Calculated properties

## rhombohedral cadmium dichloride (CdCl$_2$) (space group No. 166), freestanding sheet, 2 layers thick
DFT (PBE) results
computed smallest direct gap: 3.732 eV
experiment: bulk CdCl2 (R-3m): band gap = 6.4 eV (single crystal, near-normal-incidence reflectance)

## monoclinic SnGeSi (100) (space group No. 12), H-capped slab of thickness 18.6 Å
DFT-LDA results
computed smallest direct gap: 0.396 eV

## antifluorite dipotassium hexachloroplatinate (110) (space group No. 225), 6.9 Å thick film
PBE0@PBE results
computed smallest direct gap: 4.273 eV

## LaBiS3 (space group P3m1), (11-20) surface, 4.6 Å film
HSE06@PBE results
computed smallest direct gap: 2.308 eV

## rhombohedral BiSbSeTe$_2$ (space group No. 160), freestanding sheet, 2 layers thick
PBE+D3(BJ) results
computed smallest direct gap: 0.494 eV

## hexagonal boron nitride (BN) (space group No. 187), freestanding sheet, 4 layers thick
r2SCAN+rVV10 results
computed smallest direct gap: 5.113 eV
experiment: BN (hexagonal layered, P63/mmc): smallest direct gap = 6.36 eV (film, 300 K, photocurrent excitation spectroscopy)

## ZB gallium monoarsenide (110), 22.4 Å thick film
DFT (PBEsol) results
computed smallest direct gap: 0.497 eV
experiment: bulk GaAs (F-43m): band gap = 1.43 eV (bulk)

## monoclinic ordered Sn$_{0.5}$Ge$_{0.5}$Sb$_2$Se$_2$Te$_2$ (space group No. 8)
HSE06 hybrid DFT results
remark: doubtful: the gap is so narrow that the bands may be crossed or inverted
computed smallest direct gap: 0.118 eV